Computed values

Within PBEsol, the (010) surface of GaAl4P4As [Imm2] (9.7 Å film) is found to have an ionisation energy of 5.35 eV. Within GAM, the hexagonal GaZr₂ (11-20) surface [P6₃/mmc, no. 194] (9.6 Å slab) is found to have a work function of 3.84 eV. Within r2SCAN, monoclinic AlBGa₄N₄Sb₂ [Cm, no. 8] is found to have an average distance between Sb and its 4 nearest neighbours of 2.490 angstrom. A Mn dopant on a Sn site (Mn_Sn) in alpha-PbO2-type O₂Sn (12.5% Mn doping) was studied in MVS, where its net magnetic moment of the simulation cell (spin only) equals 2.999 Bohr magnetons and its maximum spin magnetic moment on a single atom equals 2.998 Bohr magnetons. Within r2SCAN, the (110) surface of NbAu2Ag [P4/mmm] (4.1 Å film) is found to have an E_surf of 1.42 J/m^2. DySBr [Pmmn] was studied in rVV10, where its lattice constant a equals 4.100 angstrom, its unit-cell parameter b equals 5.420 angstrom, its lattice constant c equals 7.896 angstrom, its D_calc equals 5.195 g cm⁻³, its mean distance to the closest neighbouring atom equals 2.777 angstrom and its average interlayer distance d equals 7.896 angstrom. Experiment gives it a density of 5.24 g/cm³ (FeOCl type, X-ray density). Within r2SCAN, a neutral C vacancy (V_C) in trigonal C₂In₃La₉ [P-3m1, no. 164] (simulation box of 28 atoms) is found to have a density of states within about 0.4 eV of the Fermi energy of 0.879 states/eV per atom. Within SevenNet-l3i5 (machine-learned potential), monoclinic BiF₅Sr [C2/c, no. 15] (remark: without LO-TO splitting) is found to have a highest phonon wavenumber at q = 0 (without LO–TO splitting) of 426 1/cm. Cu2ZnCdGa2S6 [P1] was studied in HSEsol, where its mean atomic volume equals 19.4 Å³ per atom. Within PBEsol, tetragonal Fr₄LiNa₃Te₄ [I-42m, no. 121] is found to have a mean atomic volume of 38.8 Å³ per atom. Within optB88-vdW, a Si dopant on an Al site (Si_Al) in tetragonal AlGa₄Rh [I4/mcm, no. 140] (substitution level 1/4) (remark: doubtful) is found to have a density of states within about 0.4 eV of the Fermi energy of 0.331 states/eV per atom. Within r²SCAN+rVV10, a B dopant on a Sn site (B_Sn) in 1T-Se₂Sn (substitution level 1/9) is found to have a substitution energy of 2.73 eV. A neutral Ga vacancy (site 1 of 3) in GaS [C2/m] (36-atom cell) was studied in PBEsol+D3, where its calculated largest eigenvalue gap in the neighborhood of the Fermi level equals 0.948 eV and its calculated gap between the highest occupied and lowest unoccupied levels equals 0.000 eV. Experimentally, undoped GaS (P63/mmc) has a band gap of 2.55 eV (derivative of transmittance and reflectance spectra). A Cl dopant on a S site (Cl_S) (site 1 of 3) in hexagonal AlCrLa₃S₇ [P6₃, no. 173] (substitution level 1/14) was studied in r²SCAN+rVV10, where its net magnetic moment of the simulation cell (spin only) equals 9 Bohr magnetons and its maximum spin magnetic moment on a single atom equals 3.806 Bohr magnetons. Within r²SCAN+SOC, a F dopant on a B site (F_B) (6-fold site) in hexagonal B₃Ru₂ [P6₃/mmc, no. 194] (substitution level 1/24) is found to have a density of states within about 0.4 eV of the Fermi energy of 0.311 states/eV per atom. Within r2SCAN, trigonal Ag₅Au₃PdSn₃ [P3m1, no. 156] is found to have a density of states within about 0.4 eV of the Fermi energy of 0.325 states/eV per atom.